Compound & Space group & Case & Functional & Remark & Result & experimental value \\
\hline
CaFe7O12 & Im-3 & - & WC & not the ground state & magnetic moment per atom 0.70 μB per atom & - \\
Co2RhNi2Al5 & Amm2 & - & TM & - & calculated electronic band gap 0.00 eV & - \\
Pb2Cd2SnS5 & I4mm & +1% biaxial strain in the (110) plane, other dimensions held & DFT-PBEsol & - & strain-induced change in total energy 1.836 meV/atom; average in-plane stress (σ_xx + σ_yy)/2 (tensile > 0) 1.388 GPa & - \\
Ta3Zr2Fe2 & C2/m & - & SCAN+rVV10 & - & average DOS within approximately ±0.2 eV of the Fermi level 0.831 states/eV per atom & - \\
FeB & I41/amd & at 10 GPa & DFT-PBEsol & - & a-axis lattice constant 2.868 Å; cell length c 14.71 Å; calculated density 7.318 g/cm³; average nearest-neighbor distance 1.936 Å; ⟨d_NN⟩ (Fe site, 7-fold coordination) 2.104 Å & FeB (Pnma) at ambient pressure: density 6.75 g/cm³ \\
TiH4 & C2/c & at 2 GPa & r²SCAN-L & - & calculated electronic band gap 0.00 eV & - \\
Sc2AsTe & P63/mmc & - & hybrid DFT (HSE06) & - & calculated electronic band gap 0.00 eV & - \\
MnFeCo3Ni3 & Amm2 & - & PET-OMat-S (machine-learned potential) & - & frequency of the lowest Γ-point optical mode (negative values denote imaginary frequencies) 128.0 1/cm & - \\
Ga6NP4As & P3m1 & - & DFT (r2SCAN) & - & c44 49.38 GPa; isotropic Poisson ratio (VRH) 0.261; Vickers hardness (empirical model) 7.776 GPa; polycrystalline P-wave velocity 5.910 km/s; polycrystalline transverse sound velocity 3.361 km/s; Debye temperature Θ_D from the average sound velocity 415.7 K & - \\
FeTeMoO6 & P21212 & - & DFT (r2SCAN) & not the ground state & calculated electronic band gap 0.34 eV & - \\
Mn4Co2GaSi & P-4m2 & - & DFT-PBEsol & doubtful & average DOS within approximately ±0.2 eV of the Fermi level 0.524 states/eV per atom; spin polarisation in the vicinity of the Fermi level 93.84 %; max. atomic spin moment m_s 2.616 μB & - \\
monoclinic aluminum niobate & - & +1.5% uniaxial deformation along [010] & DFT-PBEsol & - & calculated min. direct gap 3.783 eV & - \\
Co3Mo2Al & P4/mmm & - & MGGAC & - & average DOS within approximately ±0.2 eV of the Fermi level 0.397 states/eV per atom & - \\
diiron silicide (Fe2Si) & P-3m1 & +0.8% uniaxial deformation along [0001] & LDA+SOC & - & magnetic moment per atom 0.64 μB per atom & - \\
InAl3PAs3 & P3m1 & - & DFT-PBEsol & - & atomic volume 23.5 Å³/atom & - \\
FeTi2Ge2 & P4/mbm & - & WC & - & calculated electronic band gap 0.00 eV & - \\
CaNiOS & Cmc21 & - & DFT-PBEsol & - & E_f -1.57 eV/atom & - \\
Sc4In2GaN7 & I4mm & - & revTPSS & - & calculated electronic band gap 0.24 eV & - \\
C2H6N10O2 & P-1 & -1% (001) biaxial strain & optB86b-vdW & doubtful & hole effective mass m_h* harmonically averaged over directions 5.544 m0 & - \\
MgZnPt6 & Fm-3m & -1.6% biaxial strain in the (111) plane & DFT-PBEsol & - & average DOS within approximately ±0.2 eV of the Fermi level 0.844 states/eV per atom; strain-induced change in total energy 10.80 meV/atom; average in-plane stress (σ_xx + σ_yy)/2 (tensile > 0) -7.663 GPa & - \\
germanium disulfide (GeS2) & P41212 & - & DFT (r2SCAN) & - & atomic volume 23.9 Å³/atom & GeS2 (I-42d): volume 22.88 Å³/atom (diffraction) \\
RuN3O3Br & P63mc & keeping the FeN3O3Br lattice & EV93 & doubtful & hole effective mass m_h* harmonically averaged over directions 2.593 m0 & - \\
MgNbCu2 & Fm-3m & - & HISS & - & compression modulus 130 GPa & - \\
La6CoSn2 & P-62m & -0.75% (0001) biaxial strain & DFT (r2SCAN) & - & calculated electronic band gap 0.00 eV & - \\
aluminum monosulfide (AlS) & Pnnm & - & DFT-PBEsol & - & hole effective mass m_h* harmonically averaged over directions 0.827 m0; shear modulus (VRH average) 15.83 GPa; aggregate Young's modulus Y (VRH) 40.40 GPa; isotropic Poisson ratio (VRH) 0.276; polycrystalline P-wave velocity 4.855 km/s & - \\
RePd2Co & I4/mmm & - & DFT (LDA) & - & compression modulus 303 GPa & - \\
LiFeHfTiO6 & R3 & - & DFT (LDA) & - & magnetic moment per atom 0.50 μB per atom & - \\
CsMnCl3 & Pm-3m & - & PET-OMat-S (machine-learned potential) & - & E_f -1.65 eV/atom & CsMnCl3 (CsMnCl3-I, rhombohedral, R-3m): formation enthalpy -228.8 kcal/mol, or -1.984 eV/atom (298 K, solution calorimetry) \\
SnReS2Se2 & C2/m & - & mBEEF & - & average DOS within approximately ±0.2 eV of the Fermi level 0.363 states/eV per atom; spin polarisation in the vicinity of the Fermi level 42.02 % & - \\
Cr3HfCN3 & P4/mmm & - & PET-OMat-S (machine-learned potential) & without LO-TO splitting & maximum zone-center phonon frequency (no LO-TO splitting) 720 1/cm & - \\
Rb2MgMnF6 & P4/mmm & - & hybrid DFT (HSE06) & not the ground state & max. atomic spin moment m_s 4.651 μB & - \\
Sr2MgSn3 & Cm & - & vdW-DF3-opt1 & - & atomic volume 29.3 Å³/atom & - \\